We ran DFT-PBEsol on CuZn4Ca (space group Cmmm) (+0.75% biaxial strain parallel to (001)) and found that its distance from Ca to its farthest first-shell neighbor is 3.360 Å and its strain component in the direction normal to (001) is -0.345 %.
When ordered In0.5Ga0.5N (space group Pmn21) (+1% biaxial strain parallel to (001)) is calculated with DFT-PBE, the volume per atom is 14.0 Å³/atom.
When HgZnS2 (space group R3m) (+1% biaxial strain in the (0001) plane) is calculated with DFT-PBE (remark: without LO-TO splitting), the highest optical phonon frequency at Γ is 303 cm-1.
We ran PET-OMAD-S (machine-learned potential) on BiAuInAg9 (space group P3m1) and found that its volume per atom is 18.0 Å³/atom.
When WHfC2 (space group R-3m) ([1-100] axis strained uniaxially by +2%) is calculated with DFT-PBE, the volume per atom is 11.5 Å³/atom.
We ran DFT (LDA) on ordered AlP0.5As0.5 (space group P3m1) (+2% biaxial strain parallel to (0001)) and found that its lowest ω_opt(Γ) (< 0 if imaginary) is 50.21 cm-1, its mean electronic dielectric constant ε∞ is 8.997 and its directionally averaged long-wavelength refractive index is 2.999.
When Al3CoIr2 (space group C2/m) is calculated with DFT-PBE, the magnetization M is 0.03 μ_B/atom.
Experiment gives unstrained WO3 (P21/c) an electron mass of 0.9 m_e (298 K, approximate value). When tetragonal tungstia (space group P4/ncc) (+3.6% biaxial strain parallel to (001)) is calculated with WC (remark: doubtful), the electron effective mass m* is 0.23 m0.
We ran DFT-PBEsol on ScLuSi2O7 (space group C2) (-1.5% biaxial strain parallel to (001)) and found that its distance from Si to its farthest first-shell neighbor is 1.641 Å and its strain component in the direction normal to (001) is 1.581 %.
When AlIn2Sc3N6 (space group C2/m) (-1.5% biaxial strain parallel to (001)) is calculated with DFT-PBE, the lattice parameter along the a axis is 13.62 Å, the b lattice parameter is 3.168 Å, the unit cell dimension c is 6.420 Å, the crystal density is 5.824 g/cm³, the average nearest-neighbor distance is 2.162 Å and the shortest bond length from In to its first coordination sphere is 2.242 Å.
We ran DFT-PBE on NbTaO5 (space group Pm) ([001] axis strained uniaxially by +1.5%) (remark: doubtful) and found that its harmonic average of the effective mass of holes over crystal directions is 2.128 m0.
In experiments on unstrained ZnS (6H, P63mc), the band gap is 3.84 eV. We ran HSE06@PBE on 6H-zinc monosulfide (space group P63mc) (-1.5% biaxial strain parallel to (0001)) and found that its calculated band gap is 3.23 eV.
We ran MACE-MPA-0 (machine-learned potential) on ordered Ga0.75In0.25Sb (space group Cm) and found that its bulk modulus K is 47 GPa.
When MoSSe (Janus 2H-type monolayer, P3m1) is measured, the highest zone-centre phonon is 444 cm⁻¹ (monolayer, 10 K, Raman). We ran SevenNet-0+D3(BJ) (machine-learned potential) on MoSSe (space group P-6m2) (biaxially strained by +1.5% in the (0001) plane, cell otherwise fixed) (remark: without LO-TO splitting) and found that its highest optical phonon frequency at Γ is 438 cm-1.
When a two-dimensional (2D) nanosheet of ordered W0.5Mo0.5S2 (strained -0.5% along both in-plane axes) is calculated with hybrid DFT (HSE06), the calculated smallest direct gap is 2.301 eV.
We ran GFN1-xTB (tight binding) on ordered In0.75Ga0.25P (space group R3m) (remark: without LO-TO splitting) and found that its highest optical phonon frequency at Γ is 362 cm-1.
We ran DFT (LDA) on CuMg4O5 (space group R-3m) and found that its density of states within about 0.2 eV of the Fermi energy is 0.394 states/eV per atom, its spin polarisation in the vicinity of the Fermi level is -100 % and its largest atomic spin magnetic moment is 0.582 μ_B.
As measured, unstrained LiZnP (F-43m) has a volume of 16.08 Å³/atom (diffraction). We ran DFT-PBEsol on lithium zinc phosphide (space group F-43m) ([001] axis strained uniaxially by +1%) and found that its volume per atom is 15.2 Å³/atom.
When CaPbTe2 (space group P4/mmm) (+2.4% biaxial strain in the (001) plane) is calculated with DFT-PBE, the volume per atom is 35.7 Å³/atom.
When NbHf2ScO8 (space group Cmm2) is calculated with DFT (LDA), the heat of formation is -3.70 eV atom⁻¹.
In the lab, unstrained SnP3 (R-3m) shows a volume of 20.65 Å³/atom (diffraction). When tin triphosphide (space group R-3m) ([0001] axis strained uniaxially by +4.5%) is calculated with PET-OMat-S (machine-learned potential), the volume per atom is 22.0 Å³/atom.
We ran DFT (r2SCAN) on a two-dimensional (2D) nanosheet of carbon (uniaxially strained by +3% along a shortest lattice vector) (remark: without LO-TO splitting) and found that its highest optical phonon frequency at Γ is 1548 cm-1.
In the lab, unstrained MoO2 (P42/mnm) shows a volume of 11.02 Å³/atom (diffraction). When tetragonal molybdenum(IV) oxide ([001] axis strained uniaxially by +3.6%) is calculated with DFT-PBE, the volume per atom is 11.7 Å³/atom.
When Ga2NiSe4 (space group I-42m) (+1% biaxial strain parallel to (001)) is calculated with SevenNet-0 (machine-learned potential), the volume per atom is 24.2 Å³/atom.